{"formula": "Li2BaHgSb2", "sg": "P3m1, #156", "xc": "r²SCAN", "volumetric mass density [g/cm^3]": 6.09, "energy relative to competing phases [meV per atom]": 14, "crystal binding energy relative to isolated atoms [eV atom⁻¹]": 2.58, "Fermi-level density of states [per eV per atom]": 0.01}
{"formula": "KAuS", "sg": "Pmma, #51", "xc": "r²SCAN", "electronic dielectric constant": 4.61, "lowest zone-center optical phonon frequency [cm^-1]": 17, "highest zone-centre vibrational frequency including the LO shift [cm^-1]": 356}
{"formula": "RaAu2", "sg": "I41/amd", "xc": "isotropic Eliashberg theory in PBEsol", "superconducting Tc within the isotropic approximation to Eliashberg theory [K]": 0.0}
{"formula": "LaCoGe2", "sg": "R-3m, #166", "case": "element: Co", "xc": "r²SCAN", "avg. screening shift (Co 2p3/2) [eV]": -0.29}
{"formula": "Mg2PdIn2", "sg": "I4/mmm, #139", "xc": "r²SCAN+rVV10", "E_form [eV atom⁻¹]": -0.33}
{"formula": "Li2MgGeO4", "sg": "P2/c", "lab value": "Li2MgGeO4 (orthorhombic Pmn2_1, Pmn21): band gap 5.47 eV (powder, 300 K, diffuse reflectance spectroscopy)", "xc": "HSE06", "calculated lowest direct bandgap [eV]": 5.83}
{"formula": "BaPtH6", "sg": "R-3m, #166", "xc": "r²SCAN+rVV10", "net spin moment [μ_B/atom]": 0.00}
{"formula": "PtSiS", "sg": "Pca21, #29", "case": "temperature: 300, mass of: Si, mass: 72.6", "xc": "Boltzmann equation in r²SCAN, with Si's mass set to 72.6", "average lattice thermal conductivity at room temperature (BTE, r2SCAN) with the atomic mass of one element changed [W/(m·K)]": 25.28, "r2SCAN Boltzmann-transport lattice thermal conductivity κl along the best-conducting direction at room temperature after mass substitution on one element [W/(m·K)]": 29.47, "κ_lat along the lowest-conductivity axis (T = 300 K, BTE, r²SCAN, mass of one atomic species changed) [W/(m·K)]": 19.11, "ratio of κph along the most conductive direction to that along the least conductive at room temperature with one element assigned a different mass (Boltzmann transport, r²SCAN meta-GGA)": 1.54, "isotopically pure average lattice thermal conductivity at room temperature (r2SCAN, BTE, one element's mass changed) [W/(m·K)]": 25.83, "r²SCAN BTE mode-averaged phonon linewidth normalized by frequency at room temperature with mass substitution on one element [%]": 0.3}
{"formula": "Ca2RhH5", "sg": "I4mm, #107", "xc": "r²SCAN", "differential Raman cross-section per unit volume of the most intense peak between 1800 and 2800 cm⁻¹ [10⁻⁹ per cm and steradian]": 14046.5}
{"formula": "barium hydride chloride", "sg": "P4/nmm, #129", "lab value": "density 4.15 g/cm³ (PbFCl type)", "xc": "PBEsol", "volumetric mass density [g/cm^3]": 4.33}
{"formula": "Tl2BiBr5", "sg": "Pnma", "xc": "HSE06", "calculated lowest direct bandgap [eV]": 2.90, "calculated band gap including spin-orbit coupling [eV]": 2.05}
{"formula": "HgInAlTe4", "sg": "I-4, #82", "xc": "HSE06", "calculated bandgap energy [eV]": 1.53}
{"formula": "PbLaAlS4", "sg": "P21, #4", "xc": "r²SCAN", "E_form [eV atom⁻¹]": -1.53}
{"formula": "Na2TeO3", "sg": "P21/c", "xc": "Boltzmann equation in r²SCAN", "off-diagonal share of the lattice thermal conductivity at room temperature from r2SCAN Boltzmann transport [%]": 17, "orientationally averaged κ_lat at room temperature from r2SCAN [W/(m·K)]": 1.85, "lattice thermal conductivity anisotropy ratio κ_max/κ_min at room temperature (BTE, r2SCAN)": 1.11, "lowest directional κL at room temperature (r2SCAN, phonon BTE) [W/(m·K)]": 1.77, "mean relative spectral width of the phonon modes at room temperature from Boltzmann transport theory at the r²SCAN level [%]": 4.8}
{"formula": "RbAgCd4As2", "sg": "R-3m, #166", "xc": "phonons alone in PBEsol, at 300 K", "300 K mean free path of conduction electrons [nm]": 33.3}
{"formula": "iridium(IV) oxide", "sg": "P-3m1, #164", "lab value": "IrO2 (P42/mnm): formation enthalpy -241.5 kJ/mol (298 K)", "xc": "vdW-DF3-opt2", "E_form [eV atom⁻¹]": -0.68}